DFT results

DFT-HSE06 predicts that tetragonal U5K8Cs2O20 (No. 139) has a computed energy gap of 3.81 eV.
DFT-r2SCAN predicts that pyrite-type RuS2 has a computed energy gap of 0.87 eV. In the lab, it shows a band gap of 1.3 eV.
DFT-HSE06 gives tetragonal CrCa3N4 (No. 114) a computed energy gap of 2.16 eV.
DD-RSH-CAM with spin-orbit coupling gives cubic Na3SbSe4 a computed energy gap of 2.51 eV.
DFT-HSE06 predicts that orthorhombic ZrB2O4F2 (No. 42) has a computed energy gap of 6.06 eV.
DFT-HSE06 predicts that defect chalcopyrite Al2ZnSe4 has a computed energy gap of 3.28 eV. Experimentally, Al2ZnSe4 (I-4) has a band gap of 3.52 eV (13 K, optical energy gap).
DFT-HSE06 predicts that monoclinic AlI3 (No. 14) has a computed energy gap of 4.00 eV.
DFT-r2SCAN gives 2H-MoSeS (No. 186) a computed energy gap of 1.13 eV. Experiment gives MoSeS (P3m1) an optical gap of 1.78 eV (film, 1 layer, 0 K, photoluminescence of the neutral exciton).
DFT-HSE06 predicts that cubic antiperovskite BiCa3N has a computed energy gap of 1.05 eV.
DFT-HSE06 predicts that orthorhombic KIO2F2 (No. 29) has a computed energy gap of 4.85 eV.
DD-RSH-CAM predicts that wurtzite BeS has a computed energy gap of 5.27 eV. Experiment gives BeS (F-43m) a band gap of 5.5 eV.
DFT-HSE06 gives LiAgTe (Pnma) a computed energy gap of 1.36 eV.
DFT-HSE06 gives orthorhombic RuVAs (No. 62) a computed energy gap of 0.00 eV.
DFT-HSE06 gives Zn2GeSe4 (I-42m) a computed energy gap of 2.33 eV.
DFT-HSE06 gives tetragonal Mn2SrN2 (No. 139) a computed energy gap of 1.60 eV.
DD-r2SCANH with spin-orbit coupling predicts that orthorhombic AgK2P (No. 63) has a computed energy gap of 2.26 eV.